According to PET-MAD-S 1.6 (machine-learned potential), Sn4Si3C (space group P3m1) has a volume per atom of 25 A^3/atom. At the MACE-MPA-0 (machine-learned potential) level, Sr<sub>2</sub>TiSnO<sub>6</sub> (space group I4/m, tetragonal) ([100] axis strained uniaxially by -0.8%) shows a volume per atom of 13 A^3/atom. According to PBEsol, ThOs2Si2 (space group I4/mmm) (+3% uniaxial strain along [001]) has a volume per atom of 17 A^3/atom. At the PBEsol level, GeSi<sub>5</sub>C<sub>6</sub> (space group P3m1, trigonal) ([11-20] axis strained uniaxially by -1.5%) shows a volume per atom of 10 A^3/atom. According to PBE, the Au-Cu-Cd-Pb compound AuCuCd2Pb2 (space group F222, orthorhombic) has a volume per atom of 23 A^3/atom. At the GFN1-xTB (tight binding) level, InGa<sub>5</sub>As<sub>5</sub>Sb (space group P3m1, trigonal) shows a volume per atom of 25 A^3/atom. At the PBEsol level, B33 HfPt (space group Cmcm) shows a volume per atom of 18 A^3/atom. As measured, HfPt (Pm-3m) has a volume of 16.85 Å³/atom (diffraction). According to MACE-MPA-0 (machine-learned potential), PbSn<sub>4</sub>S<sub>5</sub> (space group I4/mmm, tetragonal) ([001] axis strained uniaxially by -2%) has a volume per atom of 25 A^3/atom. According to PBEsol, TlGaAs2 (space group P4/mmm) has a volume per atom of 22 A^3/atom. At the PET-OMAD-S (machine-learned potential) level, MnP-type NiSi (+1% (001) biaxial strain) shows a volume per atom of 12 A^3/atom. In experiments on unstrained NiSi (Pnma), the volume is 12.10 Å³/atom (diffraction). At the MACE-MPA-0 (machine-learned potential) level, BaCO<sub>3</sub> (space group P6<sub>3</sub>/mmc, hexagonal) shows a volume per atom of 15 A^3/atom. When BaCO3 (Pnma) is measured, the volume is 15.19 Å³/atom (diffraction). At the PET-MAD-S 1.6 (machine-learned potential) level, Cs<sub>3</sub>VO<sub>4</sub> (space group I-42m, tetragonal) shows a volume per atom of 26 A^3/atom. At the PBE level, PbCdSSe (space group R3m, rhombohedral) ([0001] axis strained uniaxially by -1%) shows a volume per atom of 25 A^3/atom. According to PBE, V<sub>3</sub>InO<sub>6</sub> (space group R3, rhombohedral) has a volume per atom of 23 A^3/atom. According to MACE-MPA-0 (machine-learned potential), Na2Pt (space group P63/mmc) has a volume per atom of 21 A^3/atom. According to r2SCAN, RbCdSb (space group P4/nmm, tetragonal) (-1.2% (001) biaxial strain) has a volume per atom of 34 A^3/atom.